r2SCAN+rVV10 run on Rh4NiPt5 [No. 156], on the lattice of Rh4NiCu5 finished: electronic DOS in a window of about ±0.2 eV centered on the Fermi energy = 1.358 states/eV per atom, spin polarization near E_F = -2.87 %, highest spin magnetic moment among all atomic sites = 0.954 Bohr magnetons
PET-OMAD-S (machine-learned potential) run on Ga8N3Sb5 [No. 156] finished: elastic constant C11 = 60.86 GPa, elastic constant C12 = 72.44 GPa, elastic constant C13 = 49.10 GPa, elastic constant C33 = 110.0 GPa, elastic constant C44 = 20.40 GPa
MS-B86bl run on In3B5N6As2 [No. 25] (remark: doubtful: it includes the strain energy of another functional's geometry) finished: formation energy from the elements = 0.44 eV atom⁻¹
HSE06 run on K2MnGeF6 [No. 148], -1% biaxial strain in the (0001) plane finished: atomic volume = 15.7 Å^3/atom
rVV10 run on C14H14PtO16 [No. 2] finished: bulk modulus = 25 GPa
BLYP run on Ti3Rh2Cu [No. 164] (remark: doubtful: it includes the strain energy of another functional's geometry) finished: formation energy from the elements = -0.54 eV atom⁻¹
rev-vdW-DF2 run on Li2HgSnSSe3 [No. 8] finished: conduction-band effective mass = 0.14 m_e
r2SCAN run on CdZn3O4 [No. 8], on the lattice of MgZn3O4 finished: mean nearest-neighbour distance = 1.945 Å, ⟨d_NN⟩ (Cd site, 4-fold coordination) = 2.112 Å
TPSSh run on CsAg2TlSe2 [No. 164] finished: computed electronic band gap = 0.79 eV
PBEsol run on Co5Al4 [No. 139] finished: atomic volume = 11.8 Å^3/atom
PBEsol+D3 run on BaF2 [No. 129], -1.5% uniaxial strain along [110] (remark: doubtful: the pseudopotential, basis or grid may have caused an error) finished: computed electronic band gap = 6.53 eV [measured: unstrained BaF2 (phase not stated): band gap 10.75 eV (4.2 K, direct, from n = 1, 2 exciton series extrapolation, exciton series in ε2)]
GAM run on Cd3AsCl3 [No. 6] finished: formation energy from the elements = -0.75 eV atom⁻¹
PBEsol run on Ga2Al2SbAs3 [No. 156] finished: bulk modulus = 63 GPa
PET-OMAD-S (machine-learned potential) run on Ag7Cu [C2/m] finished: lowest zone-center optical phonon frequency (negative if imaginary) = 57.86 cm-1
HSE12s run on Mn5CoIn6 [Immm] finished: electronic DOS in a window of about ±0.4 eV centered on the Fermi energy = 0.364 states/eV per atom, spin polarization near E_F = -13.75 %, highest spin magnetic moment among all atomic sites = 4.453 Bohr magnetons
MACE-MPA-0 (machine-learned potential) run on SnGeSeTe [No. 160] finished: atomic volume = 28.6 Å^3/atom
PBEsol run on GdNiIn4Ge2 [No. 166] finished: volumetric mass density = 7.758 g cm⁻³, mean nearest-neighbour distance = 2.710 Å, lattice parameter a = 4.343 Å, c = 32.25 Å, mean first-shell distance ⟨R⟩ for the In site = 2.865 Å
PBEsol run on AgIn2LaBi2 [No. 164] finished: atomic volume = 26.7 Å^3/atom
r2SCAN run on Pb5Ge3O8 [No. 107] finished: strong-absorption edge at α = 10 × 10⁴ cm⁻¹ = 2.850 eV, reflectance R at λ = 589 nm = 24.50 %, refractive index at 589 nm = 2.954, k (589 nm) = 0.127, refractive index at 193 nm = 1.697, k (193 nm) = 1.482
HSE06+D3 run on YbOCl [No. 166] finished: atomic volume = 18.2 Å^3/atom
HSE06 run on PbHfS3 [No. 161], -2.4% biaxial strain in the (0001) plane, other dimensions held (remark: doubtful: two programs disagree under PBEsol) finished: elastic strain energy = 18.66 meV/atom
r2SCAN run on C14H14Cl2N2OZn [No. 2], at 1 GPa finished: computed electronic band gap = 1.99 eV
HSE06 run on Ru3Al2B2 [No. 65] finished: formation energy from the elements = -0.63 eV atom⁻¹
PET-OMat-S (machine-learned potential) run on Ti5Cr3 [No. 123] finished: atomic volume = 15.0 Å^3/atom
r2SCAN-L run on KTaO3 [Pm-3m] finished: atomic volume = 12.8 Å^3/atom [measured: volume 12.69 Å³/atom (298 K, diffraction)]
rev-vdW-DF2 run on Ge4Sb2S7 [No. 166], -3% uniaxial strain along [1-100], other dimensions held finished: computed electronic band gap = 0.18 eV
HISS run on monoclinic WO3 [No. 14] finished: conduction-band effective mass = 0.45 m_e [measured: electron mass 0.9 m_e (298 K, approximate value)]
r2SCAN run on In4AlPSb4 [R3m] finished: electronic DOS in a window of about ±0.2 eV centered on the Fermi energy = 0.037 states/eV per atom, Voigt–Reuss–Hill shear modulus = 23.78 GPa, aggregate Young's modulus Y (VRH) = 61.31 GPa, elastic constant C11 = 81.14 GPa, elastic constant C12 = 32.99 GPa, elastic constant C13 = 27.88 GPa
r2SCAN+rVV10 run on cubic perovskite TlNiF3 finished: highest spin magnetic moment among all atomic sites = 1.740 Bohr magnetons
WC run on CsPtF6 [No. 166], -2% uniaxial strain along [1-100] finished: atomic volume = 16.5 Å^3/atom
PBEsol run on ErAuZn4 [F-43m] finished: atomic volume = 16.4 Å^3/atom
PET-OMAD-S (machine-learned potential) run on Ti4Pd4Cu4Ga2AlIn [No. 121] finished: elastic constant C44 = 77.65 GPa, ν_H = 0.372